Calculated properties

- Mg2ZnSSe2 (P3m1): r²SCAN (remark: without LO-TO splitting) highest-frequency Γ mode without LO–TO splitting 381 cm^-1
- CaZn2PI3 (Pm): PET-OMAD-S+D3(BJ) (machine-learned potential) (remark: without LO-TO splitting) highest-frequency Γ mode without LO–TO splitting 391 cm^-1
- 2H-copper(I) aluminate, -3.6% biaxial strain in the (11-20) plane, other dimensions held: r²SCAN (remark: without LO-TO splitting) highest-frequency Γ mode without LO–TO splitting 936 cm^-1 [expt.: unstrained CuAlO2 (delafossite, R-3m): highest zone-centre phonon 767 cm⁻¹ (powder, Raman spectroscopy)]
- Ga2O3 (gallia) (R-3): r²SCAN (remark: without LO-TO splitting) highest-frequency Γ mode without LO–TO splitting 691 cm^-1 [expt.: Ga2O3 (C2/m): highest zone-centre phonon 767 cm⁻¹ (at room temperature, by Raman scattering, on a single crystal)]
- SrVAsO6 (P312): GGA-PBEsol (remark: without LO-TO splitting) highest-frequency Γ mode without LO–TO splitting 716 cm^-1
- zinc-blende ZnSe: r2SCAN+D3(BJ) (remark: without LO-TO splitting) highest-frequency Γ mode without LO–TO splitting 210 cm^-1 [expt.: highest zone-centre phonon 205 cm⁻¹ (zinc blende, powder, 300 K, Raman scattering)]
- monoclinic aluminium niobate: GGA-PBEsol (remark: without LO-TO splitting) highest-frequency Γ mode without LO–TO splitting 921 cm^-1
- Be2Cd3Se5 (R3m), on the lattice of Be2Zn3Se5: GGA-PBEsol (remark: without LO-TO splitting) highest-frequency Γ mode without LO–TO splitting 625 cm^-1
- NaTaOCl4 (C2), -2.4% biaxial strain in the (100) plane: MACE-MPA-0+D3(BJ) (machine-learned potential) (remark: without LO-TO splitting) highest-frequency Γ mode without LO–TO splitting 642 cm^-1
- Y6Al2N (Fm-3m): GGA-PBEsol (remark: without LO-TO splitting) highest-frequency Γ mode without LO–TO splitting 423 cm^-1
- Cs2NbO3F (I4mm), on the lattice of Rb2NbO3F: GGA-PBEsol (remark: without LO-TO splitting) highest-frequency Γ mode without LO–TO splitting 806 cm^-1
- BeMgSn2As4 (I-42m): r²SCAN (remark: without LO-TO splitting) highest-frequency Γ mode without LO–TO splitting 485 cm^-1
- CdHg3ZnTe5 (R3m): r²SCAN (remark: without LO-TO splitting) highest-frequency Γ mode without LO–TO splitting 178 cm^-1
- SrTiPt2Ga (I-4m2): HISS (remark: without LO-TO splitting) highest-frequency Γ mode without LO–TO splitting 245 cm^-1
- ordered HgSe0.5Te0.5 (Pmm2): GGA-PBEsol (remark: without LO-TO splitting) highest-frequency Γ mode without LO–TO splitting 157 cm^-1
- PtSeSO8 (Cm), +1.6% biaxial strain in the (010) plane: r2SCAN+D3(BJ) (remark: without LO-TO splitting) highest-frequency Γ mode without LO–TO splitting 1341 cm^-1